Within HSE06, LaNiAsO (P4/nmm) is found to have a calculated band gap Eg of 0.00 eV. When it is measured, the band gap is 0 eV (a metal, no gap).